Simulation summary

We ran PBEsol on BaPbZr2O6 [Pmm2] (+1.5% biaxial strain in the (100) plane) and found that its cell length a is 4.120 angstrom, its unit-cell parameter b is 8.435 angstrom, its lattice parameter c is 4.259 angstrom, its crystal density is 6.988 g/cm³, its mean nearest-neighbour distance is 2.176 angstrom and its shortest O–neighbor distance in the first coordination shell is 2.001 angstrom. When rhombohedral GeSe [R3m] is calculated with AM05, the V/N is 22 Å³ per atom. Experimentally, GeSe (Pnma) has a volume of 22.91 Å³/atom (diffraction). When Cs2GeCl6 [Fm-3m] (biaxially strained by -0.75% in the (001) plane) is calculated with PBE, the min. optical phonon freq. at Γ (imag. as negative) is 49.05 cm^-1. When MgGa2As2 [Cmmm] is calculated with r²SCAN, the computed electronic band gap is 0.0 eV. When ordered Ga0.5Sc0.5N [P3m1] (at the lattice parameters of GaAlN2) is calculated with PBE (remark: doubtful), the directional harmonic mean hole mass ⟨1/mh*⟩⁻¹ is 3.993 m₀. When SnGeSiO6 [P2] is calculated with MACE-MPA-0 (machine-learned potential) (remark: without LO-TO splitting), the highest optical phonon frequency at Γ is 1029 cm^-1. We ran PBE on R-phase BiFeO3 (biaxially strained by -2.25% in the (0001) plane) and found that its magnetic moment is 0.0 μB/atom. In the lab, BiFeO3 (perovskite) shows a saturation moment per atom of 0.01 μB (in a saturating field, 5 K, weak ferromagnetism of canted antiferromagnet, epitaxial film, SQUID magnetometry). When ThIr2Si2 [P4/nmm] (+3% biaxial strain in the (001) plane, other dimensions held) is calculated with rev-vdW-DF2, the computed electronic band gap is 0.0 eV. As measured, unstrained ThIr2Si2 (P4/nmm) has a band gap of 0 eV (a metal, no gap). When ordered GeS0.5Se0.5 [R-3m] is calculated with revPBE, the computed electronic band gap is 0.2 eV. In experiments on GeS0.5Se0.5 (alloy, Pnma), the band gap is 1.38 eV (polarised absorption and photoreflectance). When WHf3O8 [C2/m] (at the lattice parameters of WTi3O8) is calculated with AM05+U, the computed electronic band gap is 0.0 eV. We ran PBEsol on hexagonal diamond Sn and found that its V/N is 35 Å³ per atom. In the lab, Sn (I41/amd) shows a volume of 27.05 Å³/atom (diffraction). When Pt2GeSi [Pmc21] (-3% uniaxial strain along [010]) is calculated with PBE, the mean density of states in a window of roughly ±0.2 eV centred on EF is 0.240 states/eV per atom, the E_strain is 6.740 meV/atom and the uniaxial tensile stress (negative in compression) is -4.400 GPa.